Calculated properties

## W3Te2SeS3 in No. 8
r2SCAN+D4 results
calculated energy band gap: 0.8 eV

## PbBiFeTiO6 in No. 44
r2SCAN+U results
formation energy from the elements: -2.0 eV/atom

## Mn2BeAl in No. 123
r2SCAN meta-GGA results
maximum local magnetic moment: 2.87 μ_B
μ_0M_s: 1.40 T
spin polarization ratio at the Fermi energy (absolute value): 49 %
min(E_non-FM) − E_FM: 25 meV per magnetic atom

## K2MgPdF6 in No. 51
r2SCAN meta-GGA results
crystal density: 3.80 g/cm^3
decomposition energy ΔE_d (compound minus competing phases): 16 meV per atom
cohesive energy (E_coh): 4.11 eV/atom

## KF2 in No. 166
r2SCAN+rVV10 results
volume: 16 A^3/atom

## Li2CO3 in No. 193
PBE0 results
volume: 8 A^3/atom
experiment: Li2CO3 (C2/c): volume 9.74 Å³/atom (diffraction)

## K3AuSn4 in No. 59
r2SCAN meta-GGA results
volume: 36 A^3/atom

## CsYMgF6 in No. 74
r2SCAN meta-GGA results
crystal density: 3.69 g/cm^3
decomposition energy ΔE_d (compound minus competing phases): 39 meV per atom
cohesive energy (E_coh): 5.22 eV/atom

## SbSe2I7 in No. 11
r2SCAN+D4 results
net spin moment: 0.0 μB/atom

## TbMnSi in P4/nmm
r2SCAN meta-GGA results
crystal density: 6.91 g/cm^3
decomposition energy ΔE_d (compound minus competing phases): -14 meV per atom
total density of states (TDOS) at E_F: 0.41 per eV per atom

## Cs2Hg3Te4 in No. 132
r2SCAN meta-GGA results
volume: 39 A^3/atom

## PdAuHg in P4mm
r2SCAN meta-GGA results
net spin moment: 0.0 μB/atom

## RbScHfO4 in No. 12
HSE06 hybrid DFT results
calculated energy band gap: 6.5 eV

## KCoVO4 in No. 9
r2SCAN+U results
net spin moment: 0.0 μB/atom

## CsY5CoI8 in No. 83
r2SCAN+U+rVV10 results
crystal density: 5.05 g/cm^3
decomposition energy ΔE_d (compound minus competing phases): 24 meV per atom

## MgZrS2 in No. 194, spin polarization neglected
r2SCAN meta-GGA results
volume: 18 A^3/atom

## Li7B4AsO12 in No. 3
HSE06 hybrid DFT results
calculated energy band gap: 4.3 eV

## Rb2MnF5 in No. 36
a learned potential, which relaxed it where DFT didn't results
relaxed volume (MLIP only): 18.57 A^3/atom
MLIP formation energy of the MLIP-relaxed structure: -2.938 eV/atom
energy above hull after MLIP-only relaxation: 28 meV per atom

## NaRh2As2 in No. 62
r2SCAN+rVV10 results
net spin moment: 0.0 μB/atom

## SrCo2As2 in No. 139
r2SCAN meta-GGA results
formation energy from the elements: -0.6 eV/atom

## BaTe in No. 221
DFT (PBE) results
crystal density: 5.76 g/cm^3
decomposition energy ΔE_d (compound minus competing phases): 163 meV per atom
cohesive energy (E_coh): 3.81 eV/atom
experiment: BaTe (Fm-3m): density 5.13 g/cm³ (298 K), cohesive energy 707 kJ/mol (heats of formation)

## Ba2B5O9Cl in No. 9
r2SCAN meta-GGA results
formation energy from the elements: -2.8 eV/atom

## KBrF2 in P4/mmm
r2SCAN meta-GGA results
volume: 21 A^3/atom

## LiLaVO4 in No. 129
r2SCAN+U results
crystal density: 5.31 g/cm^3
decomposition energy ΔE_d (compound minus competing phases): 69 meV per atom

## FeCo2Ir in No. 225
r2SCAN meta-GGA results
formation energy from the elements: -0.1 eV/atom

## ordered Rb0.5Li0.5H in No. 129
DFT (PBE) results
volume: 17 A^3/atom

## CeNi2As2 in No. 139
r2SCAN meta-GGA results
remark: the magnetic order is undecided
maximum local magnetic moment: 0.85 μ_B
μ_0M_s: 0.00 T
spin polarization ratio at the Fermi energy (absolute value): 0.0 %
min(E_non-FM) − E_FM: -2 meV per magnetic atom

## Na3AuS2 in No. 167
DFT (PBE) results
shear modulus μ: 13.5 GPa
Young's modulus of elasticity: 35 GPa

## Cs2NaYBr6 double perovskite
DFT (PBE) results
volume: 38 A^3/atom
experiment: volume 36.12 Å³/atom (diffraction)

## Mn4Al5Cr3O16 in No. 10
r2SCAN+U results
net spin moment: 0.0 μB/atom

## RuBeP in P4/nmm
r2SCAN meta-GGA results
volume: 11 A^3/atom

## Y2OsIr3B4 in No. 5
r2SCAN meta-GGA results
net spin moment: 0.0 μB/atom